Simulation summary

compound & symmetry & system & functional & V/N [Å^3/atom] & expt. \\
\hline
SiSe2 & Ibam & - & HSE06+D3 & 30.0 & volume = 28.28 Å³/atom (diffraction) \\
Cd1 Sc2 & P6$_3$/mmc, no. 194 & - & DFT-r2SCAN & 22.7 & - \\
Nb1 O3 Tl1 & R3m, no. 160 & - & DFT-PBEsol & 13.5 & - \\
Hf3TiCN3 & Pm-3m & - & SevenNet-l3i5 (machine-learned potential) & 11.5 & - \\
Ga2Al2N3P & Cmm2 & - & Hartree-Fock & 13.1 & - \\
WPt3 & Pm-3m & - & DFT-r2SCAN & 15.3 & - \\
Ge3 Hf1 O12 Sr4 & P$\bar{1}$, no. 2 & - & DFT-r2SCAN & 11.7 & - \\
Cd4 S1 Te4 Zn1 & R3m, no. 160 & -0.5% biaxial strain in the (11-20) plane & DFT-HSE06 & 31.8 & - \\
B2 N1 P1 & I$\bar{4}$2d, no. 122 & -2% uniaxial strain along [100] & r2SCAN-L & 8.5 & - \\
Se2 Sn1 Ta1 & P$\bar{6}$m2, no. 187 & - & PET-MAD-S 1.6 (machine-learned potential) & 23.8 & - \\
Al1 As2 Ga2 In1 N2 & Pm, no. 6 & +1.5% biaxial strain in the (001) plane & DFT-r2SCAN & 17.6 & - \\
Al3 As2 Ga2 P3 & R3m, no. 160 & - & DFT-HSE06 & 21.4 & - \\